Simulation summary

GGA-PBE gives a (001)-oriented C49 TiSi2 surface (#63) (7.2 Å thick film) a nearest-neighbor distance averaged over all atoms of 2.470 Å, a film thickness (nucleus to nucleus) of 5.584 Å and a min. internuclear distance of 2.380 Å.

GGA-PBE predicts that β-Sn3N4 (P63/m) (remark: doubtful: the gap is so narrow that the bands may be inverted) has a directionally averaged hole effective mass (harmonic mean) of 3.129 m₀.

GGA-PBE gives Sr2ZrTiO6 (#87) (remark: doubtful: it includes the strain energy of another functional's geometry) a heat of formation of -3.34 eV/atom.

GGA-PBE predicts that ZnPtAs2 (R3m) has a N(E) within ~0.2 eV of EF of 0.489 states/eV per atom and a Fermi-surface average of vF of 6.050 10⁵ m/s.

GGA-PBE gives a neutral Mg vacancy in MgZnO2 (P4/mmm) (under +3% of biaxial strain in the (001) plane, 32-atom cell) a mean radial displacement of the defect's first coordination shell (positive outward) of 0.143 Å and a max. displacement of host atoms of 0.169 Å.

HSE06@PBE predicts that a (110) thin film of InAs (thickness ≈ 11 Å, Sb substituted for the outermost As) has a calculated min. direct gap of 0.836 eV.

PET-OMat-S (machine-learned potential) predicts that Ta4Nb4C7P (#44) has a VRH shear modulus G of 92.91 GPa, a VRH Young's modulus of 247.2 GPa, a frequency of the highest optical mode at Γ in the computed cell of 595.4 1/cm and an enthalpy of mixing ΔH_mix from the Pmm2 end members TaNbP2 and TaNbC2 of 68.86 meV per atom.

GGA-PBEsol predicts that the (010) surface of SnPb2SiCGe3 (Amm2) (16.6 Å film) has a N(E) within ~0.2 eV of EF of 0.301 states/eV per atom.

HSE gives the (111) face of diamond (C) (film thickness: 8.2 Å, termination: H) a calculated min. direct gap of 3.537 eV. In the lab, bulk C (diamond, Fd-3m) shows a smallest direct gap of 7.3 eV (Γ25'v to Γ15c).

RPBE predicts that NiPd3Ge2Si2 (#6) has a heat of formation of -0.36 eV/atom.

PBE+D3 gives Ga-site Pb (Pb_Ga) in 3C-GaP (substituted fraction x = 1/16) an energy of substitution of 2.19 eV.

DFT-LDA predicts that a (10-10)-oriented TaN surface (#189) (15.1 Å thick film) has a N(E) within ~0.2 eV of EF of 0.381 states/eV per atom.

DFT-LDA predicts that a nanosheet of Bi3Sb3Se4Te5 (remark: doubtful) has an electron affinity (EA) of 4.68 eV.

rigid-ion Morse (force field) predicts that SnGeSi2O8 (#5) has a bulk elastic modulus of 5 GPa.

GGA-PBEsol predicts that ZrSi (#194) has an average volume per atom of 20.1 Å^3/atom. When ZrSi (Cmcm) is measured, the volume is 17.49 Å³/atom (diffraction).

GGA-PBE gives the (100) surface of GeTiO4 (Cmmm) (9.7 Å film) an electron affinity (EA) of 6.43 eV.

HSE06@PBE gives a (010)-oriented GeSiO4 surface (#9) (13.3 Å thick film) a calculated electronic band gap of 4.53 eV.

PET-OMat-S (machine-learned potential) predicts that PdNiSi2 (P21/m) has a VRH shear modulus G of 54.48 GPa and a VRH Young's modulus of 146.0 GPa.

GGA-PBEsol gives a (100)-oriented RuCo5 surface (#12) (6.1 Å thick film) a nearest-neighbor distance averaged over all atoms of 2.459 Å, a film thickness (nucleus to nucleus) of 4.101 Å and a min. internuclear distance of 2.452 Å.

GFN1-xTB (tight binding) predicts that SiGe (#36) has a calculated electronic band gap of 0.46 eV. Measurements on Si0.5Ge0.5 (alloy, amorphous) find an optical gap of 1.43 eV (film, hydrogenated a-Si,Ge:H, about 50 at.% Ge, magnetron sputtered, Tauc plot).

GGA-PBEsol gives a neutral Sn-on-Se antisite (next to 1 Pt and 2 Sn) in a sheet of Sn2ZrPtS4Se4 (36-atom cell) (remark: doubtful) a VBM depth below vacuum of 5.73 eV.

r²SCAN predicts that a (001)-oriented Ti2GeSi3 surface (#13) (8.6 Å thick film) (remark: doubtful: it includes the strain energy of another functional's geometry) has a surface energy γ of 1.85 J m-2.

PET-MAD-S 1.6 (machine-learned potential) gives LiSbTe2 (#164) (remark: without LO-TO splitting) a highest phonon wavenumber at q = 0 (without LO–TO splitting) of 234 1/cm.

rev-vdW-DF2 gives TiNbAlC (#187) a N(E) within ~0.4 eV of EF of 0.345 states/eV per atom.